MS2 predicts that rubidium (Rb) [I4/mmm] (remark: doubtful: it includes the strain energy of another functional's geometry) has an energy relative to bcc of 0.010 meV/atom. mBEEF predicts that BaCaCdAs2 [Cmc21] has a hole effective mass (harmonic mean over directions) of 0.380 m₀. r2SCAN+D3(BJ) predicts that Na2BaSrBi2 [P-4m2] has a formation energy per atom of -0.87 eV per atom. PBEsol+SOC gives La2NiN2 [I4/mmm] a N(E) within ~0.2 eV of EF of 0.271 states/eV per atom. rSCAN predicts that Pt2CuZn [Cmmm] has a formation energy per atom of -0.41 eV per atom. HSE predicts that MoTaW4 [Cmmm] has an atomic volume of 16.1 Å3/atom. HSE12s predicts that Al5N2P2Sb [R3m] has a calculated VBM–CBM gap of 0.00 eV. GGA-PBEsol predicts that In3Al2As3Bi2 [R3m] has an atomic volume of 29.6 Å3/atom. LDA+SOC gives BaSr2Sb2 [P-3m1] (remark: doubtful: it includes the strain energy of another functional's geometry) a formation energy per atom of -1.07 eV per atom. SevenNet-0 (machine-learned potential) gives BaHfSb2 [R-3m] a lowest optical-branch frequency at the BZ center (negative for an imaginary mode) of 63.06 cm-1. HISS+SOC predicts that Au3B2 [R-3c] (on the lattice of Pt3B2) has a calculated VBM–CBM gap of 0.00 eV. r2SCAN+D4 predicts that Zn6S5Te [Cm] (uniaxial [010] strain of +2%) has a calculated VBM–CBM gap of 1.51 eV. HSE gives CsRbSF6 [P3m1] a formation energy per atom of -2.11 eV per atom. PET-MAD-S 1.6 (machine-learned potential) gives Sn2Pb3Si3 [Cmm2] ((001) in-plane biaxial strain of +1%) an E(ε) − E(0) of 1.168 meV/atom and an average in-plane normal stress (+ tensile, − compressive) of 0.608 GPa. BEEF-vdW gives PbCd2ZnSe4 [Pm] an average electron effective mass of 0.24 m₀. GGA-PBEsol predicts that AgIn2Au [I4mm] has a formation energy per atom of -0.08 eV per atom. GGA-PBEsol gives ordered HgBe2S1.5Se1.5 [P3m1] (remark: without LO-TO splitting) a maximum zone-center phonon frequency (no LO-TO splitting) of 637 cm-1. HSE predicts that Rh3Sn [I4/mmm] has a lowest optical-branch frequency at the BZ center (negative for an imaginary mode) of 117.8 cm-1. LDA predicts that Ca6S5Se [C2/m] (-1% uniaxial strain along [100]) has an atomic volume of 22.2 Å3/atom. vdW-DF-C09 predicts that Mn3SnGe2 [P6/mmm] has a magnetic moment per atom of 0.97 μ_B/atom. HSE gives CsPbTlCl6 [P312] ((11-20) in-plane biaxial strain of +1%) a calculated VBM–CBM gap of 3.00 eV. LDA predicts that 1T-TiSe2 [P-3m1] (+2.4% uniaxial strain along [11-20]) has an atomic volume of 20.0 Å3/atom. When unstrained TiSe2 (P-3m1) is measured, the volume is 21.60 Å³/atom (diffraction). LDA gives KAgSbCl6 [C2] (remark: doubtful: it relaxed to a cell whose proportions differ from the given one's by over 8%) an atomic volume of 27.4 Å3/atom. GGA-PBEsol gives Sc4SnN2Se [P-6m2] a formation energy per atom of -1.63 eV per atom.